Calculated properties

- hexagonal diamond Si (space group P63/mmc), -1% uniaxial strain along [1-100]: LDA V/N 19 Å³ per atom [experiment: unstrained Si (Fd-3m): volume = 20.02 Å³/atom (diffraction)]
- Sr2ZrTiO6 (space group Fm-3m), +1% equibiaxial strain in (111): rigid-ion Morse (force field) V/N 13 Å³ per atom
- NaAg4As2 (space group R-3m): PBEsol V/N 19 Å³ per atom
- Y2InGaO6 (space group P-6m2), -1% equibiaxial strain in (10-10): PBEsol V/N 13 Å³ per atom